{"formula": "CoAl", "sg": "P-6m2", "xc": "PET-OMat-S (machine-learned potential)", "V/N [A^3/atom]": 12.3}
{"formula": "Cu2InGaO4", "sg": "C2/m", "case": "+2% uniaxial strain along [001]", "xc": "DFT (PBEsol)", "V/N [A^3/atom]": 12.4}
{"formula": "YSiGeTaO8", "sg": "I-4m2", "xc": "SevenNet-0 (machine-learned potential)", "V/N [A^3/atom]": 11.8}
{"formula": "Sc2InAlN4", "sg": "P4/mmm", "case": "ε_[001] = -1.5%, uniaxial", "xc": "DFT (PBEsol)", "V/N [A^3/atom]": 10.9}
{"formula": "ZrNbO4", "sg": "P4/mmm", "case": "ε_[001] = +0.8%, uniaxial", "xc": "DFT (PBE)", "V/N [A^3/atom]": 10.8}
{"formula": "ZrTaTi2Si4", "sg": "Pmmm", "case": "at 4 GPa", "xc": "DFT (PBEsol)", "V/N [A^3/atom]": 14.9}
{"formula": "ordered Ta0.25Nb0.75P", "sg": "Pm", "case": "ε_[001] = +0.5%, uniaxial", "xc": "DFT (PBE)", "V/N [A^3/atom]": 17.3}
{"formula": "InGaNAs", "sg": "R3m", "xc": "PET-OMat-S (machine-learned potential)", "V/N [A^3/atom]": 16.4}
{"formula": "AuGaTe2", "sg": "P3m1", "case": "under biaxial strain of -1% in the (0001) plane", "xc": "optB88-vdW", "V/N [A^3/atom]": 32.3}
{"formula": "W", "case": "under biaxial strain of -0.75% in the (110) plane", "xc": "PW91", "V/N [A^3/atom]": 16.1, "lab value": "unstrained W (Im-3m): volume 15.85 Å³/atom (298 K, diffraction)"}
{"formula": "Fe7Pd", "sg": "Cmmm", "case": "ε_[100] = +1%, uniaxial", "xc": "DFT (PBE)", "V/N [A^3/atom]": 12.3}
{"formula": "tetragonal LaOF", "sg": "P4/nmm", "xc": "SevenNet-0 (machine-learned potential)", "V/N [A^3/atom]": 16.4, "lab value": "volume 16.32 Å³/atom (diffraction)"}
{"formula": "InH3", "sg": "Pm-3m", "xc": "DFT (PBE)", "V/N [A^3/atom]": 14.4}
{"formula": "hexagonal close-packed Os", "xc": "DFT (r2SCAN)", "V/N [A^3/atom]": 14.0, "lab value": "volume 13.99 Å³/atom (diffraction)"}
{"formula": "Ni3Al4", "sg": "C2/m", "xc": "DFT (PBE)", "V/N [A^3/atom]": 14.5}
{"formula": "BaMnPd2", "sg": "P4/mmm", "xc": "SevenNet-l3i5 (machine-learned potential)", "V/N [A^3/atom]": 21.8}